At the HSE level, Nb2VMn3 in P6_3/mmc (parallel magnetic moments) shows a calculated Eg of 0.00 eV. At the GGA-PBEsol level, HgSnBi in I4mm shows a calculated Eg of 0.00 eV. According to r²SCAN, MgPb2Sn3Te5Se in Cm has a calculated Eg of 0.84 eV. At the HSE06+D3 level, AsOFCl2 in P21/c (at 1 GPa) shows a calculated Eg of 4.94 eV. Measurements on unstrained TiRu2Si (Fm-3m) find a band gap of 0.24 eV (polycrystal). According to r²SCAN, full-Heusler TiRu2Si (ε = +1% along [110], all other strain components zero) (remark: doubtful: the gap is so narrow that the bands may be crossed or inverted) has a calculated Eg of 0.10 eV. At the evGW0@r2SCAN level, NaHCl2 in Pnnm (+3% strain applied along the [010] axis) shows a calculated Eg of 8.89 eV. At the GW (G0W0@HSE06) level, CaBi2TiO6 in R3 shows a calculated Eg of 4.27 eV. At the HSE level, LiFeC2O6 in R-3 (remark: not the ground state) shows a calculated Eg of 3.37 eV. According to HSE, PdGeS3 in C2/m has a calculated Eg of 2.23 eV. According to LDA, CeMn3B2 in P6/mmm has a calculated Eg of 0.00 eV. At the GGA-PBEsol level, VCo3Pd2 in C2/m (in the unit cell of VCo3Ni2) shows a calculated Eg of 0.00 eV. According to LDA, C4H4N8O2 in P21/c (-1.2% uniaxial strain along [001]) has a calculated Eg of 2.19 eV. According to HSE, Ba3Au2Zn2P4 in P-3m1 (-3% isotropic strain within the (0001) plane) has a calculated Eg of 0.00 eV. At the HSE level, Pb2ZnHgTe4 in P2/m (at 6 GPa) shows a calculated Eg of 0.00 eV. At the evGW0@r2SCAN level, C5FeO5 in C2/c (under biaxial strain of +2% in the (001) plane, other dimensions fixed) shows a calculated Eg of 6.89 eV. According to HSE06+D3, C10H15N3O8 in P1 has a calculated Eg of 5.93 eV. At the HSE level, TiZr2C2 in Immm shows a calculated Eg of 0.00 eV. At the r²SCAN level, La2NiSnO6 in P4/mmm (pressurized to 4.5 GPa) shows a calculated Eg of 0.33 eV. At the B1WC level, C2HgN2Se2 in C2/m (pressurized to 0.5 GPa) shows a calculated Eg of 2.86 eV. At the HLE17 level, Na2FeBr4 in Cmmm (↑↑↓ spin order) shows a calculated Eg of 1.03 eV. According to TPSS, K2NiF4-type Ca2GeO4 has a calculated Eg of 3.07 eV. According to SOGGA, V2WGe2 in P4/mbm has a calculated Eg of 0.00 eV. According to r2SCAN+SOC, LuIrAl in P-62m (-3.6% biaxial strain in the (0001) plane, other dimensions held) has a calculated Eg of 0.00 eV. According to GGA-PBEsol, MgHgSn2O6 in R3 has a calculated Eg of 1.08 eV.